First-principles data

cubic SnMg2 by r2SCAN => polycrystalline shear modulus G 36.7 GPa, polycrystalline Young's modulus E 87.3 GPa, isotropic Poisson's ratio 0.190, second-order elastic constant C11 89.4 GPa, second-order elastic constant C12 25.7 GPa, second-order elastic constant C13 25.7 GPa; vs measured: shear modulus 34.2 GPa (single crystal, isotropic average of measured single-crystal elastic constants), C11 82.4 GPa, C12 20.8 GPa
rutile-type MnF2 by r2SCAN => polycrystalline shear modulus G 28.2 GPa, polycrystalline Young's modulus E 77.0 GPa, isotropic Poisson's ratio 0.366, second-order elastic constant C11 107 GPa, second-order elastic constant C12 89.4 GPa, second-order elastic constant C13 79.2 GPa; vs measured: shear modulus 31.65 GPa (rutile, 300 K, Hill average of single-crystal constants, pulse ultrasonic), Poisson's ratio 0.349 (rutile, 293 K, Hill average of single-crystal constants, pulse ultrasonic), C11 105 GPa (single crystal, 200 K, ultrasonic velocity), C12 79.5 GPa (rutile, single crystal, 300 K, ultrasonic velocity), C13 72.6 GPa (single crystal, 200 K, ultrasonic velocity)